Calculated properties

Within r2SCAN, Mg2OSe (space group Pmmn) is found to have a polaron mass for holes of 2.2 m_0.
InHfIr2 (space group I4/mmm) was studied in r2SCAN, where its electric field gradient V_zz at Ir equals 7.83 ×10²¹ V/m², its EFG asymmetry parameter η at the Ir site equals 0.00, its size of the Ir NMR quadrupolar coupling C_Q equals 154 MHz, its highest nuclear quadrupole resonance frequency of iridium equals 77.2 MHz and its electric field gradient V_zz at Hf equals -5.03 ×10²¹ V/m².
MoW2Se6 (space group P-6m2) was studied in r²SCAN with spin–orbit coupling, where its spin splitting of the valence band equals 520 meV.
Within HSE06, BiEr3Na4S8 (space group R-3m) (remark: 4f levels left out) is found to have a calculated band gap with SOC of 2.93 eV.
YbB6 (space group Pm-3m) was studied in HSE06 with spin–orbit coupling, where its intrinsic conductivity per unit relaxation time (σ/τ) at room temperature equals 13 ×10¹⁸ per Ω m s, its intrinsic conductivity per unit relaxation time (σ/τ) at T = 600 K equals 28 ×10¹⁸ per Ω m s and its intrinsic conductivity per unit relaxation time (σ/τ) at T = 900 K equals 42 ×10¹⁸ per Ω m s.
Within r2SCAN, Mn2VTi3 (space group P4/mmm) is found to have an electric field gradient V_zz at V of 2.73 ×10²¹ V/m², an EFG asymmetry parameter η at the V site of 0.31, a size of the V NMR quadrupolar coupling C_Q of 3.44 MHz, a highest nuclear quadrupole resonance frequency of vanadium of 0.729 MHz, an electric field gradient V_zz at Mn of -1.58 ×10²¹ V/m² and an EFG asymmetry parameter η at the Mn site of 0.07.
Within r²SCAN with HSE06 band edges, a barium-for-potassium substitution in NbLaNaKO5 (space group P4/nmm) (remark: further charges may be stable) is found to have a classical barrier for nonradiative hole capture in charge state 0 of 2.15 eV.
Within r²SCAN+rVV10 with dielectric-dependent hybrid r²SCAN band edges, F-43m InP(100) on F-43m CuBr(100), fit 2 (remark: not checked against measurements) is found to have a valence band offset ΔE_v (positive if lower in CuBr) of -0.09 eV.
Zn2Cu2Ca3P4 (space group P-3m1) was studied in HSE06 with spin–orbit coupling, where its undoped Seebeck coefficient at room temperature equals 492 μV K⁻¹.
Within r²SCAN with spin–orbit coupling, AuCo2Ti3 (space group P4/mmm) is found to have an anisotropy constant K of 1.09 MJ/m³, a magnetocrystalline anisotropy (MCA) of 0.30 meV per magnetic atom, an anisotropy field B_a of 7.9 T, a dimensionless magnetic hardness (κ) of 3.37 and a theoretical limit of the magnetic energy product (BH)_max of 24 kJ/m³.
a GaP (100)/CuCl (100) junction, coincidence cell 2 was studied in r²SCAN+rVV10 (remark: not checked against measurements), where its conduction band offset ΔE_c (positive if lower in CuCl) equals -0.16 eV.
stannite ZnCu2GeSe4 (with r2SCAN cell and atomic positions) was studied in G0W0 from HSE06, where its calculated E_g^dir equals 1.11 eV. Experiment gives ZnCu2GeSe4 (I-4) a band gap of 1.38 eV (powder, diffuse reflectance).